crystal & space group & case & method & remark & result & measured \\
\hline
InSbSeTe$_{2}$ & - & 2D form & DFT-LDA & without LO-TO splitting & top zone-centre optical mode 190 cm-1 & - \\
monoclinic O$_{7}$ScSi$_{2}$Y & C2 & +2% biaxial strain in the (010) plane & GGA-PBE & - & strain-induced change in total energy 7.512 meV/atom; mean in-plane stress σ$_{∥}$ (positive = tensile) 4.861 GPa & - \\
tetragonal O$_{2}$Sc$_{2}$Te & I4/mmm & - & SevenNet-0 (machine-learned potential) & - & formation enthalpy -2.8 eV per atom & - \\
hexagonal ordered Cd$_{0.5}$Zn$_{0.5}$Se & P6$_{3}$mc & +3% biaxial strain in the (0001) plane & Stillinger-Weber (force field) & - & strain-induced change in total energy 17.60 meV/atom; mean in-plane stress σ$_{∥}$ (positive = tensile) 3.632 GPa & - \\
ZrWTe8 & P422 & - & GGA-PBEsol & - & formation enthalpy -0.3 eV per atom & - \\
Na2MgZnAs2 & P-4m2 & -2% biaxial strain in the (001) plane & PET-MAD-S 1.6 (machine-learned potential) & - & strain-induced change in total energy 5.010 meV/atom; mean in-plane stress σ$_{∥}$ (positive = tensile) -1.971 GPa & - \\
tetragonal bismuth oxyiodide & P4/nmm & +1.6% biaxial strain in the (001) plane & PBE+D3(BJ) & - & mean atomic volume 25 A^3/atom & unstrained BiOI (P4/nmm): volume 24.34 Å³/atom (295 K, diffraction) \\
orthorhombic NbO$_{5}$Ta & Pmm2 & +2.25% shear strain between [100] and [001] & HSE06@PBE & - & computed minimum direct band gap 4.611 eV & - \\